r2SCAN meta-GGA predicts that Ni3AgN (space group Pm-3m) (remark: without LO-TO splitting) has a highest-frequency Γ mode without LO–TO splitting of 510 cm-1.
HSE12 gives SrMgSn3 (space group I-4m2) (remark: without LO-TO splitting) a highest-frequency Γ mode without LO–TO splitting of 191 cm-1.
Measurements on unstrained SiO2 (P42/mnm) find a highest zone-centre phonon of 966.2 cm⁻¹ (Raman). Vashishta (force field) predicts that SiO2 (space group P6322) ([0001] axis strained by +2.4%, remaining dimensions unchanged) (remark: without LO-TO splitting) has a highest-frequency Γ mode without LO–TO splitting of 565 cm-1.
DFT (PBEsol) gives BiTaO4 (space group Cmc21) (remark: without LO-TO splitting) a highest-frequency Γ mode without LO–TO splitting of 892 cm-1.
DFT (PBEsol) gives ScIrGa5 (space group P4/mmm) (remark: without LO-TO splitting) a highest-frequency Γ mode without LO–TO splitting of 258 cm-1.
DFT (PBEsol) predicts that Cu3Co4Ge2 (space group P-3m1) (remark: without LO-TO splitting) has a highest-frequency Γ mode without LO–TO splitting of 274 cm-1.
EAM (force field) gives WAu3 (space group Pmmm) (keeping the WPt3 lattice) (remark: without LO-TO splitting) a highest-frequency Γ mode without LO–TO splitting of 165 cm-1.
CHGNet 0.3.0+D3(BJ) (machine-learned potential) gives CuGaI4 (space group I-4) (remark: doubtful: it relaxed to a cell whose proportions differ from the given one's by over 8%; without LO-TO splitting) a highest-frequency Γ mode without LO–TO splitting of 167 cm-1.
HSE06 hybrid DFT predicts that LaAuGa6 (space group P4/mmm) (+1% biaxial strain in the (100) plane) (remark: without LO-TO splitting) has a highest-frequency Γ mode without LO–TO splitting of 250 cm-1.
r2SCAN+D3(BJ) predicts that ZrWS4 (space group P2/m) (remark: without LO-TO splitting) has a highest-frequency Γ mode without LO–TO splitting of 373 cm-1.
SevenNet-l3i5 (machine-learned potential) predicts that Ti3NbMoGa3 (space group P4mm) (remark: doubtful: it relaxed to a cell whose proportions differ from the given one's by over 8%; without LO-TO splitting) has a highest-frequency Γ mode without LO–TO splitting of 259 cm-1.
SevenNet-0 (machine-learned potential) predicts that AgNaSn2F6 (space group R3) (remark: without LO-TO splitting) has a highest-frequency Γ mode without LO–TO splitting of 380 cm-1.
EAM (force field) predicts that Ag2Au (space group I4/mmm) (keeping the Pd2Au lattice) (remark: without LO-TO splitting) has a highest-frequency Γ mode without LO–TO splitting of 190 cm-1.
rVV10 gives Hf2GeS4Se2 (space group Cm) ([010] axis strained uniaxially by -1%) (remark: without LO-TO splitting) a highest-frequency Γ mode without LO–TO splitting of 342 cm-1.
HISS gives TaMoW2 (space group Fm-3m) (remark: without LO-TO splitting) a highest-frequency Γ mode without LO–TO splitting of 239 cm-1.
r2SCAN meta-GGA gives breithauptite (NiSb) (remark: without LO-TO splitting) a highest-frequency Γ mode without LO–TO splitting of 258 cm-1.